{"formula": "Ga2N7Sc3Y2", "sg": "Imm2", "xc": "PET-MAD-S 1.6+D3(BJ) (machine-learned potential)", "cell volume per atom [Å³/atom]": 11.7}
{"formula": "A15 Zr3Au", "sg": "Pm-3n", "case": "-1% biaxial strain in the (110) plane", "xc": "PET-OMat-S (machine-learned potential)", "cell volume per atom [Å³/atom]": 20.9, "lab value": "unstrained Zr3Au (Pm-3n): volume = 20.64 Å³/atom (diffraction)"}
{"formula": "BaCaHfO6Zr", "sg": "Pmmm", "case": "under an applied pressure of 6 GPa", "xc": "PET-MAD-S 1.6 (machine-learned potential)", "cell volume per atom [Å³/atom]": 13.7}
{"formula": "rhombohedral antimony", "sg": "R-3m", "case": "under an applied pressure of 2 GPa", "xc": "PBEsol", "cell volume per atom [Å³/atom]": 28.7, "lab value": "Sb (R-3m) at ambient pressure: volume = 29.99 Å³/atom (78 K, diffraction)"}
{"formula": "ordered Sn0.1Ge0.7Si0.2", "sg": "R3m", "xc": "PET-MAD-S 1.6 (machine-learned potential)", "cell volume per atom [Å³/atom]": 23.5}
{"formula": "O6SnSr2Zr", "sg": "P4/mmm", "xc": "MACE-MPA-0 (machine-learned potential)", "cell volume per atom [Å³/atom]": 14.3}
{"formula": "ordered ZnS0.5Se0.5", "sg": "R3m", "xc": "PBE", "cell volume per atom [Å³/atom]": 22.0}
{"formula": "ordered InP0.2As0.8", "sg": "I-4", "case": "-2% equibiaxial strain in (001)", "xc": "r²SCAN+D3(BJ)-ATM", "cell volume per atom [Å³/atom]": 27.1}
{"formula": "GePd6Si2", "sg": "P-62m", "case": "uniaxial strain ∥ [11-20]: +1.5%", "xc": "SevenNet-0 (machine-learned potential)", "remark": "doubtful: it relaxed to a cell whose proportions differ from the given one's by over 8%", "cell volume per atom [Å³/atom]": 15.0}
{"formula": "HfO2S2Ti", "sg": "Cmmm", "xc": "MACE-MPA-0 (machine-learned potential)", "cell volume per atom [Å³/atom]": 15.7}
{"formula": "CdGaMg", "sg": "I-4m2", "xc": "PBE", "cell volume per atom [Å³/atom]": 24.5}
{"formula": "matlockite-type BaClF", "sg": "P4/nmm", "case": "uniaxial strain ∥ [110]: +0.5%", "xc": "PET-OMAD-S (machine-learned potential)", "cell volume per atom [Å³/atom]": 22.7, "lab value": "unstrained BaClF (P4/nmm): volume = 23.56 Å³/atom (diffraction)"}
{"formula": "TiSiC2", "sg": "Cm", "case": "at 4 GPa", "xc": "PET-OMAD-S (machine-learned potential)", "cell volume per atom [Å³/atom]": 11.4}
{"formula": "CeNO4", "sg": "Cmcm", "case": "uniaxial strain ∥ [100]: -3%", "xc": "PBE", "cell volume per atom [Å³/atom]": 16.8}
{"formula": "GePt6Si2", "sg": "P31m", "case": "+0.75% equibiaxial strain in (0001)", "xc": "PBEsol", "remark": "doubtful: the cell's symmetry or starting geometry may have kept it from a lower structure", "cell volume per atom [Å³/atom]": 14.7}
{"formula": "Ta2VMn", "sg": "P2/m", "case": "-1% biaxial strain in the (001) plane", "xc": "MACE-MPA-0 (machine-learned potential)", "cell volume per atom [Å³/atom]": 15.2}